Ag4PtCu3 (space group C2/m) was studied in r²SCAN, where its average distance from Pt to its 12 nearest neighbors equals 2.769 Å and its average distance from Ag to its 12 nearest neighbors equals 2.769 Å. Within PBEsol, neutral V_In (site 5 of 5) in In5Al3PSb7 (space group Pm) (supercell size: 32 atoms, reference: pure elements) (remark: doubtful) is found to have a formation energy E_f of 1.9 eV. Within HISS+SOC, ScPtGa(010) (space group Pnma) (8.7 Å thick) is found to have a calculated band gap of 0.0 eV. spinel Ni2GeO4 was studied in GAM, where its maximum site-projected spin moment equals 1.529 μB. When Ni2GeO4 (Fd-3m) is measured, the ordered moment is 2.2 μB (spinel, for Ni, neutron diffraction). Within r²SCAN+SOC, Ti3TaGa2C2(11-20) (space group P3m1) (7.6 Å thick) is found to have a density of states N(E) averaged over approximately EF ± 0.2 eV of 0.570 states/eV per atom. Within PBEsol, TaNb2Mo3 (space group Amm2) is found to have a minimum optical phonon frequency ω_min at the Γ point (imaginary modes negative) of 125.9 cm^-1. Zr_Ti (12-fold site) in Ti3B2 (space group P4/mbm) (substitution level 1/18) was studied in MACE-MPA-0 (machine-learned potential), where its substitution energy equals 1.1 eV. Within PET-OMat-S (machine-learned potential), In2BiTe (space group Cmcm) is found to have a G_Hill of 11.75 GPa, a Hill-averaged Young's modulus of 31.60 GPa, a VRH Poisson's ratio of 0.345, a longitudinal wave velocity of the polycrystalline aggregate of 2.694 km/s, a polycrystalline transverse sound velocity of 1.310 km/s and a θD^el of 134.8 K. Within PBEsol, Be_Ga in chalcopyrite AgGaTe2 (substitution level 1/8) is found to have a substitution energy of 0.5 eV. Zn_Pd in SrRhPdP2 (space group I-4m2) (substitution level 1/5) was studied in r²SCAN, where its lattice parameter along the a axis equals 4.186 Å, its lattice parameter c equals 9.815 Å, its doped-site bond distance d_avg, averaged over the 4 nearest neighbours equals 2.442 Å and its ΔV_atom/V_atom equals 0.871 %. Within PBEsol, Y_La in LaRh2P2 (space group Cmme) (substitution level 1/6) is found to have a density of states N(E) averaged over approximately EF ± 0.4 eV of 0.505 states/eV per atom. Within HSE06, Mg3PtAl3Ge2 (space group P-62m) (remark: doubtful) is found to have a density of states N(E) averaged over approximately EF ± 0.4 eV of 0.196 states/eV per atom. In substituting for Sn (next to 6 Se) in Sn2Ge2S3Se5 (space group P3m1) (1 in 6) was studied in r²SCAN, where its calculated energy gap between occupied and unoccupied states equals 0.000 eV. MgPdO3 (space group R-3) was studied in HSE06, where its ΔHf equals -1.4 eV/atom. Neutral Cu_i in NaO (space group P63/mmc) (supercell size: 32 atoms) was studied in LDA+U, where its M_tot per cell equals 1 μB and its maximum site-projected spin moment equals 0.197 μB. SrMgSn(100) (space group Pnma) (8.1 Å thick) was studied in HSE06 (remark: doubtful: the gap is so narrow that the bands may be crossed or inverted), where its calculated smallest direct gap equals 0.195 eV. Within HSE12, Y3Fe4Ga4 (space group I-43m) is found to have a calculated band gap of 0.0 eV. Neutral V_Si (site 3 of 5) in MoSi5C6 (space group P3m1) (supercell size: 48 atoms) was studied in SCAN+rVV10, where its density of states N(E) averaged over approximately EF ± 0.4 eV equals 0.194 states/eV per atom. La3Ir7Rh2 (space group R-3m) was studied in HSE06 (remark: doubtful: it includes the strain energy of another functional's geometry), where its ΔHf equals -0.6 eV/atom. Hf3Zr3MnSn2 (space group P-62m) was studied in MACE-MPA-0 (machine-learned potential), where its G_Hill equals 45.25 GPa, its Hill-averaged Young's modulus equals 117.8 GPa, its elastic modulus C11 equals 159.4 GPa, its elastic modulus C12 equals 69.18 GPa, its elastic modulus C13 equals 82.57 GPa and its elastic modulus C33 equals 113.4 GPa. Ba2CuGe2O7 (space group P-421m) was studied in HSE06, where its cell volume per atom equals 16 Å³ per atom. Within MS0, Rh5Pt(110) (space group P4/mmm) (3.8 Å thick) (remark: doubtful: it includes the strain energy of another functional's geometry) is found to have a surface energy of 2.7 J m⁻². Within r²SCAN, MgTiN2(10-10) (space group R-3m) (6.1 Å thick) is found to have a surface energy of 3.8 J m⁻². Within PBEsol, Te_B in VB2 (space group P-3m1) (substitution level 1/36) is found to have a density of states N(E) averaged over approximately EF ± 0.4 eV of 0.465 states/eV per atom. Li2BaMg2Si2(10-10) (space group R-3m) (5.2 Å thick) was studied in rMS-RPBEl, where its density of states N(E) averaged over approximately EF ± 0.2 eV equals 0.353 states/eV per atom. Within r²SCAN+D3(BJ), In2S3 (space group Pbam) is found to have a cell volume per atom of 24 Å³ per atom. Experimentally, In2S3 (R-3c) has a volume of 21.83 Å³/atom (diffraction). Within HSE06, Mg5PtZn4 (space group P4/mmm) (remark: doubtful) is found to have a density of states N(E) averaged over approximately EF ± 0.4 eV of 0.234 states/eV per atom. Pd_Mo in Mo2Ga2C (space group P63/mmc) (substitution level 1/16) was studied in r²SCAN, where its lattice parameter along the a axis equals 3.040 Å, its lattice parameter c equals 18.04 Å, its doped-site bond distance d_avg, averaged over the 3 nearest neighbours equals 2.420 Å and its ΔV_atom/V_atom equals 0.153 %. Ti2NbAl3(11-20) (space group P-3m1) (9.0 Å thick) was studied in r²SCAN, where its electron work function equals 4.4 eV. Within HSE06, Cd6S2SeTe3 (space group Cm) is found to have a lattice parameter along the a axis of 14.70 Å, a unit-cell parameter b of 4.438 Å, a lattice parameter c of 12.47 Å, a density ρ of 5.406 g/cm³, an average nearest-neighbour interatomic distance of 2.657 Å and a cell angle beta (conventional cell) of 115.0 deg. Pt substituting for Sn in Pd2Sn (space group Pnma) (1 in 8) was studied in HSE06 (remark: doubtful: the average over energy may be far from the value at the Fermi level itself, and can even change the other way), where its density of states N(E) averaged over approximately EF ± 0.4 eV equals 0.276 states/eV per atom. SrZnSb2(100) (space group I4/mmm) (4.4 Å thick) was studied in HSE06 (remark: doubtful: it includes the strain energy of another functional's geometry), where its surface energy equals 0.4 J m⁻².